{"compound": "Ag3SI", "space_group": "#146", "method": "r2SCAN with spin-orbit coupling", "band gap with spin-orbit coupling in r2SCAN [eV]": 0.85, "measured": "Ag3SI (β, Pm-3m): optical gap = 1.11 eV (298 K, annealed, photoacoustic spectroscopy)"}
{"compound": "PbHf2O5", "space_group": "#38", "method": "r2SCAN with spin-orbit coupling", "band gap with spin-orbit coupling in r2SCAN [eV]": 2.90}
{"compound": "Li3MgZn2Sb3", "space_group": "#44", "method": "r2SCAN with spin-orbit coupling", "band gap with spin-orbit coupling in r2SCAN [eV]": 1.12}
{"compound": "LiBiS2", "space_group": "#12", "method": "r2SCAN with spin-orbit coupling", "band gap with spin-orbit coupling in r2SCAN [eV]": 0.28}
{"compound": "CsNa2Ag3P2", "space_group": "R-3m", "method": "r2SCAN with spin-orbit coupling", "band gap with spin-orbit coupling in r2SCAN [eV]": 0.86}
{"compound": "MgPo", "space_group": "#186", "method": "r2SCAN with spin-orbit coupling", "band gap with spin-orbit coupling in r2SCAN [eV]": 1.04}
{"compound": "rock-salt CaTe", "method": "r2SCAN with spin-orbit coupling", "band gap with spin-orbit coupling in r2SCAN [eV]": 1.68, "measured": "optical gap = 4.1 eV"}
{"compound": "In2GaAsTe3", "space_group": "#25", "method": "r2SCAN with spin-orbit coupling", "band gap with spin-orbit coupling in r2SCAN [eV]": 0.05}